Simulation summary

Within r2SCAN+rVV10, La<sub>12</sub>Ti<sub>12</sub>As<sub>25</sub> in P3 (non-spin-polarized) is found to have an energy of formation of -1.33 eV per atom.

Within hybrid DFT (HSE06), O3-LiMoO<sub>2</sub> is found to have an energy of formation of -1.83 eV per atom.

Within r2SCAN+rVV10, Au<sub>2</sub>RuTe<sub>3</sub> in C2/c is found to have an energy of formation of -0.17 eV per atom.

ZrCoPd<sub>2</sub> in Pbcm was studied in DFT (r2SCAN), where its energy of formation equals -0.55 eV per atom.

Al2SiO5 in Pmmn was studied in hybrid DFT (HSE06), where its energy of formation equals -3.03 eV per atom. Experiment gives Al2SiO5 (phase not stated) a formation enthalpy of -619.5 kcal/mol (298 K).

Within DFT (r2SCAN), SrMnO<sub>2</sub> in Pca2<sub>1</sub> is found to have an energy of formation of -2.41 eV per atom.

Ni<sub>2</sub>MoO<sub>5</sub> in P-1 was studied in r2SCAN+U, where its energy of formation equals -1.57 eV per atom.

Within r2SCAN+U, NaCe<sub>2</sub>Cl<sub>6</sub> in P4<sub>2</sub>/m is found to have an energy of formation of -2.39 eV per atom.

BaZnSnSe<sub>4</sub> in Ama2 was studied in DFT (r2SCAN), where its energy of formation equals -1.16 eV per atom.

LaAgMgSe<sub>3</sub> in Cmcm was studied in r2SCAN+rVV10, where its energy of formation equals -1.43 eV per atom.

Fe2Pd3Ge3 in P63/mcm was studied in DFT (r2SCAN), where its energy of formation equals -0.27 eV per atom.

NbVO<sub>4</sub>F<sub>2</sub> in P3<sub>1</sub> was studied in r2SCAN+rVV10, where its energy of formation equals -2.89 eV per atom.

AgAlO2 in P63/mmc was studied in DFT (r2SCAN), where its energy of formation equals -2.19 eV per atom.

Cu3IrO5 in P21 was studied in DFT (r2SCAN), where its energy of formation equals -0.78 eV per atom.

GaS<sub>2</sub> in P-4m2 was studied in r2SCAN+rVV10, where its energy of formation equals -0.38 eV per atom.

GeS<sub>2</sub> in Pmc2<sub>1</sub> was studied in r2SCAN+rVV10, where its energy of formation equals -0.36 eV per atom. In experiments on GeS2 (P21/c), the formation enthalpy is -125 kJ/mol (at 298 K, by fluorine bomb calorimetry).